Calculated properties

At the GGA-PBEsol level, PdNiNa4As4 in C2/m, No. 12 shows an average distance from the Na site to its first coordination shell of 3.299 Å.

According to HSE, CrInO3 in R3c, No. 161 (+2% (10-10) biaxial strain) has a largest local magnetic moment (spin contribution) of 2.902 μB. When unstrained CrInO3 (Pnma) is measured, the ordered moment is 2.5 μB (for Cr, 1.5 K, neutron powder diffraction).